Calculated properties

[r2SCAN+rVV10] La16C [P3m1]: mean atomic volume = 35.7 A^3/atom
[an optimally tuned hybrid (PBE-based)] SrAg2GeS4 [I222]: tuned short-range Hartree–Fock exchange fraction = 28.0 %, WF spread Ω for the orbital used to tune the hybrid = 2.14 Å²
[r2SCAN+rVV10] AgIrTe4 [P2/m]: net magnetic moment μ = 0.00 μ_B/atom
[DFT (r2SCAN)] K3ZnH5 [I4/mcm]: mean atomic volume = 17.2 A^3/atom [measured: volume 17.83 Å³/atom (diffraction)]
[r2SCAN+rVV10] ZrTe [P-6m2]: G-modulus = 61 GPa, Young's modulus E = 152 GPa
[r2SCAN+rVV10] LaBi3Te6 [P2_1/m]: mean atomic volume = 35.8 A^3/atom
[r2SCAN+rVV10] Ta3N5 [Cmcm]: net magnetic moment μ = 0.00 μ_B/atom
[DFT (r2SCAN)] PtAs [P6_3/mmc]: mean atomic volume = 17.8 A^3/atom
[DFT (r2SCAN)] CrHf15O32 [P1]: ρ_calc = 10.10 g/cm³, energy above the lowest-energy combination of other phases = 45 meV atom⁻¹, E_coh = 7.61 eV per atom
[hybrid DFT (HSE06)] Mg2Ge3O8 [C2/m]: mean atomic volume = 10.3 A^3/atom
[r2SCAN+rVV10] Sc6In3O2 [I4/mmm]: formation energy from the elements = -1.46 eV per atom
[DFT (r2SCAN)] Os2B3 (20-21) surface [P6_3/mmc]: E_surf = 2.86 J m⁻²
[r2SCAN+rVV10] LiCuCl4 [P21/c], (111) surface: E_surf = 0.27 J m⁻²
[DFT (r2SCAN)] DyPtGa2 [Cmcm]: mean atomic volume = 18.2 A^3/atom
[an optimally tuned hybrid (PBE-based)] SrAgP [P6_3/mmc]: tuned short-range Hartree–Fock exchange fraction = 19.3 %, WF spread Ω for the orbital used to tune the hybrid = 3.68 Å²
[DFT (r2SCAN)] Y3Cu9Al2 (011) surface [Immm]: E_surf = 1.35 J m⁻²
[hybrid DFT (HSE06)] Ba8Bi4O17 [Cm]: theoretical smallest direct gap = 1.86 eV
[DFT (PBEsol)] In2Ga4O9 [P-3c1]: theoretical smallest direct gap = 2.00 eV
[vdW-DF-cx] Nb2PdTe6 [C2/m]: mean atomic volume = 25.4 A^3/atom
[DFT (r2SCAN)] Re3Ni [Pm-3m]: ρ_calc = 18.80 g/cm³, energy above the lowest-energy combination of other phases = 130 meV atom⁻¹, E_coh = 6.81 eV per atom, density of states at the Fermi energy = 0.60 per eV per atom
[hybrid DFT (HSE06)] YAg16In7B8S32 [I-4]: net magnetic moment μ = 0.00 μ_B/atom
[DFT (r2SCAN)] Co8RuGe8Te7 [P1]: mean atomic volume = 17.4 A^3/atom
[DFT (r2SCAN)] BaGa2O4 [P21], (001) surface: E_surf = 0.99 J m⁻²
[r2SCANh] Al32C16TeSe7S8 [I-4]: mean atomic volume = 15.9 A^3/atom
[r2SCAN+rVV10] Mg3Hg12VSe16 [R3m]: ρ_calc = 6.99 g/cm³, energy above the lowest-energy combination of other phases = 70 meV atom⁻¹, E_coh = 2.42 eV per atom, density of states at the Fermi energy = 0.07 per eV per atom
[DFT (r2SCAN)] Be8Al8RuSi7N24 [P1]: bulk modulus B_0 = 218 GPa
[r2SCAN+rVV10] Cu16Hg7RuSi8Te24S8 [Cm]: G-modulus = 25 GPa, Young's modulus E = 65 GPa
[DFT (r2SCAN)] Fe6AlSn (101) surface [P4/mmm]: E_surf = 1.92 J m⁻²
[r2SCAN+U] CaHoV2O6 [Pc]: surface oxygen vacancy formation energy = 4.48 eV
[DFT (r2SCAN)] Yb2Sn2O7 [Fd-3m]: ρ_calc = 8.41 g/cm³, energy above the lowest-energy combination of other phases = -40 meV atom⁻¹, E_coh = 5.41 eV per atom
[DFT (r2SCAN)] YPd2Al [Fm-3m]: formation energy from the elements = -0.86 eV per atom
[PET-MAD, in a cluster expansion on structures that the potential relaxed and DFT didn't] BaAg3Al2 [Cmcm], pair: Ag Al: critical temperature for disordering predicted by a machine-learned interatomic potential's cluster expansion = 1360 K, proportion of antisites at 1000 K predicted by a cluster expansion of machine learning interatomic potential energies = 13 %, cluster-expansion ordering energy based on a machine-learned interatomic potential = 69 meV atom⁻¹